Computed values

cubic CuBC4N4 [P-43m, #215] by r²SCAN -> B0 68 GPa
orthorhombic TiTa2C3(010) [Immm, #71] by r²SCAN -> surface energy per unit area 1.79 J/m²
monoclinic NdVO3 [P21/m, #11] by r2SCAN+U (remark: 4f moments left out) -> largest atomic magnetic moment 1.49 μB, net magnetization 0.00 T, energetic preference for ferromagnetism over the lowest-lying alternative ordering -17 meV per magnetic atom
Cd5ZnO6 [C2/m] by r²SCAN -> average volume per atom 12.5 Å^3/atom
tetragonal AgInTe2 [I-42d, #122], spin-restricted by r2SCAN+rVV10 -> average volume per atom 33.4 Å^3/atom; vs lab value: AgInTe2 (I-42d): volume 33.02 Å³/atom (diffraction)
hexagonal NbW7Se16 [P-6m2, #187] by r2SCAN+rVV10 -> formation energy per atom -0.66 eV/atom
cubic In7AlSb8 [F-43m, #216], cadmium at an interstitial site by r2SCAN+rVV10, against HSE06's band edges -> depth of the defect's deepest level from the nearer band edge 0.07 eV
tetragonal AgAl3As2Se2 [P-4m2, #115] by HSE06 -> calculated E_gap 2.06 eV
monoclinic YHfF7 [P21, #4] by a fit to the RPA's screening (on r2SCAN's bands) -> screening parameter μ 1.39 Å⁻¹
Sr2VCl6 [P321] by HSE06 -> calculated minimum direct band gap 4.46 eV, calculated Eg (with SOC) 4.45 eV
orthorhombic BiNbO4 [Cmc21, #36] by HSE06 -> calculated minimum direct band gap 3.93 eV, calculated Eg (with SOC) 3.45 eV; vs lab value: BiNbO4 (phase not stated): band gap 2.6 eV; BiNbO4 (P-1): optical gap 3.36 eV (at an unstated temperature, by diffuse reflectance, on a polycrystal)
monoclinic Fe6Ge5 [C2/m, #12] by r²SCAN -> equilibrium crystal shape (ECS) elongation 1.12, flatness of the equilibrium crystal shape 1.076, relative area of the most exposed facet family in the Wulff construction 25 %, Wulff-averaged surface energy 1.23 J/m², formation energy of a 5 nm nanoparticle 0.177 eV/atom, Wulff crystal sphericity 0.94
RbCu5S3 [Pmma] by r2SCAN+rVV10 -> average volume per atom 17.5 Å^3/atom
orthorhombic Tl3VSe2S2 [Fmm2, #42] by r2SCAN+rVV10 -> modulus of rigidity 10 GPa, E 26 GPa
orthorhombic YMoC2 [Pnma, #62] by r²SCAN -> net magnetic moment μ 0.00 Bohr magnetons per atom
monoclinic BaCuBr3 [P21/c, #14] by r2SCAN+rVV10 -> crystallographic density Dx 4.97 g/cm^3, energy relative to competing phases 23 meV/atom, E_coh 3.81 eV/atom
tetragonal Ag2CuPSe4 [I-42m, #121] by HSE06 -> calculated minimum direct band gap 0.97 eV
cubic LaCu3Ga4O12 [Im-3, #204] by r²SCAN -> crystallographic density Dx 6.70 g/cm^3, energy relative to competing phases 17 meV/atom, E_coh 4.81 eV/atom
triclinic Y4Al4O11 [P1, #1], nickel on the aluminum site by r2SCAN, against HSE06's band edges -> position of the defect's donor level below E_CBM 2.46 eV, acceptor ionization energy 0.62 eV, depth of the defect's deepest level from the nearer band edge 1.11 eV, photon energy ħω_max at the maximum of the defect emission band 0.37 eV, classical barrier for nonradiative carrier capture 0.03 eV
monoclinic Sr2Pd2Sb(021) [C2/c, #15] by r²SCAN -> vacuum work function 3.07 eV
orthorhombic AlZr6N4 [Cmcm, #63] by r²SCAN -> formation energy per atom -1.51 eV/atom
Cr3C2 [Pnma] by PBEsol -> formation energy per atom -0.21 eV/atom; vs lab value: formation enthalpy -87.8 kJ/mol (orthorhombic, 298 K)
tetragonal Tl4SnI6 [P4/mnc, #128] by r2SCAN+rVV10 -> calculated E_gap 1.54 eV
cubic Hf3CdN(100) [Pm-3m, #221] by r²SCAN -> surface energy per unit area 1.78 J/m²
tetragonal CaMg7Hg8Cd16Se32 [P-42m, #111] by HSEsol -> average volume per atom 27.9 Å^3/atom
cubic Ta2TcOs(110) [Fm-3m, #225] by learned potential, on a structure that it relaxed and DFT didn't -> CO adsorption energy from a machine learning potential (structure relaxed with that potential, not DFT) -1.81 eV
rhombohedral HfZr4N5 [R-3m, #166] by r²SCAN -> modulus of rigidity 167 GPa, E 412 GPa
rhombohedral KScS2 [R-3m, #166] by r²SCAN -> crystallographic density Dx 2.68 g/cm^3, E_coh 4.72 eV/atom
monoclinic Sc4N [C2/c, #15] by r2SCAN+rVV10 -> average volume per atom 19.7 Å^3/atom
triclinic MnPd15Se32(-111) [P-1, #2] by r²SCAN -> vacuum work function 5.20 eV
rhombohedral Pb4GeTe5 [R-3m, #166] by r2SCAN+rVV10 -> average volume per atom 32.5 Å^3/atom
cubic Zr3Cu3O [Fd-3m, #227], fluorine at an interstitial site by r²SCAN -> interstitial fluorine binding energy 4.19 eV, effective volume of one added fluorine atom 2.7 Å3, change in total magnetic moment of the cell on adding one F atom 0.00 μB